Formula	Symmetry	System	Functional	Remark	Result	measured
Ga2AlP2As	P3m1	Pb substituting for Ga (next to 1 As and 3 P), 1 in 8	DFT-LDA	doubtful: the moment doesn't fit the electron count, so bands are partly filled on this k-mesh	theoretical maximum gap around the Fermi energy 0.408 eV; theoretical E_gap (HOMO-LUMO) 0.000 eV	-
rhombohedral indium gallium zinc oxide (InGaZnO4)	R3m	neutral oxygen vacancy (VO) (next to 3 In and 1 Zn), supercell size: 28 atoms	HSE06@PBE	-	theoretical maximum gap around the Fermi energy 1.739 eV; theoretical E_gap (HOMO-LUMO) 1.739 eV	undoped InGaZnO4 (R-3m): band gap = 3.27 eV (powder, optical gap)
rhombohedral ordered Ga0.75Al0.25P0.75As0.25	R3m	-	GGA-PBE	-	theoretical maximum gap around the Fermi energy 1.198 eV; theoretical E_gap (HOMO-LUMO) 1.198 eV	-
CdZnSeTe	P3m1	Bi substituting for Cd (next to 4 Te), 1 in 8	GGA-PBEsol	doubtful: the moment doesn't fit the electron count, so bands are partly filled on this k-mesh	theoretical maximum gap around the Fermi energy 0.461 eV; theoretical E_gap (HOMO-LUMO) 0.000 eV	-
Ge7Si	C2/m	neutral Si-on-Ge antisite (site 5 of 5), 32-atom cell	HSE06@PBE	-	theoretical maximum gap around the Fermi energy 0.765 eV; theoretical E_gap (HOMO-LUMO) 0.765 eV	-
monoclinic ordered CdMo0.5W0.5O4	P2	neutral oxygen vacancy (VO) (site 1 of 4), supercell size: 24 atoms	r²SCAN	-	theoretical maximum gap around the Fermi energy 1.669 eV; theoretical E_gap (HOMO-LUMO) 1.127 eV	-
orthorhombic ordered Mo0.25W0.75S2	Imm2	-	vdW-DF-cx	-	theoretical maximum gap around the Fermi energy 0.836 eV; theoretical E_gap (HOMO-LUMO) 0.836 eV	Mo0.25W0.75S2 (alloy, P63/mmc): band gap = 2.27 eV (1 layer, 300 K, scanning tunnelling spectroscopy)
GaAlN2	P3m1	C substituting for N (next to 1 Al and 3 Ga), 1 in 18	GGA-PBEsol	doubtful: the moment doesn't fit the electron count, so bands are partly filled on this k-mesh	theoretical maximum gap around the Fermi energy 2.451 eV; theoretical E_gap (HOMO-LUMO) 0.000 eV	-
NaNO2	Imm2	-	HSE06@PBE	-	theoretical maximum gap around the Fermi energy 4.340 eV; theoretical E_gap (HOMO-LUMO) 4.340 eV	optical gap = 3.14 eV (293.15 K, optical absorption edge)
orthorhombic barium titanium tin oxide (Ba2TiSnO6)	Amm2	neutral oxygen vacancy (VO) (next to 2 Sn), supercell size: 30 atoms	HSE	-	theoretical maximum gap around the Fermi energy 1.355 eV; theoretical E_gap (HOMO-LUMO) 1.355 eV	-
2H-WSe2	-	-	HSEsol	-	theoretical maximum gap around the Fermi energy 1.382 eV; theoretical E_gap (HOMO-LUMO) 1.382 eV	band gap = 1.2 eV (indirect)
GaP	R-3m	neutral O interstitial, 28-atom cell	HSE06@PBE	-	theoretical maximum gap around the Fermi energy 1.732 eV; theoretical E_gap (HOMO-LUMO) 1.732 eV	GaP (F-43m): band gap = 2.3 eV (p-type)
rhombohedral lanthanum lead tin oxide (La2PbSnO6)	R-3	neutral oxygen vacancy (VO), supercell size: 30 atoms	PBE0@PBE	-	theoretical maximum gap around the Fermi energy 3.175 eV; theoretical E_gap (HOMO-LUMO) 3.175 eV	-
HfZrSi2O8	I-4	-	PBE0	-	theoretical maximum gap around the Fermi energy 6.789 eV; theoretical E_gap (HOMO-LUMO) 6.789 eV	-
monoclinic ordered GeS0.25Se0.5Te0.25	Pm	neutral germanium-on-tellurium antisite defect (GeTe), supercell size: 32 atoms	DFT-LDA	-	theoretical maximum gap around the Fermi energy 0.258 eV; theoretical E_gap (HOMO-LUMO) 0.112 eV	-
tetragonal ordered Si0.5Ge0.5	I-4m2	substitutional arsenic on the germanium site (AsGe) (next to 2 Ge and 2 Si), 1-in-15 doping, with -0.8% equibiaxial strain parallel to (001)	optB88-vdW	doubtful: the k-points may have missed a band edge, or a crossing of bands	theoretical maximum gap around the Fermi energy 0.614 eV	Si0.5Ge0.5 (alloy, amorphous): optical gap = 1.43 eV (film, hydrogenated a-Si,Ge:H, about 50 at.% Ge, magnetron sputtered, Tauc plot)